LaAgOSe in P4/nmm; DFT-HSE06; cell volume per atom: 20 Å³ per atom
tetragonal LaRhAs in No. 109, biaxially strained by -1.5% in the (001) plane; DFT-HSE06; cell volume per atom: 21 Å³ per atom; vs measured: unstrained LaRhAs (I41md): volume = 21.84 Å³/atom (diffraction)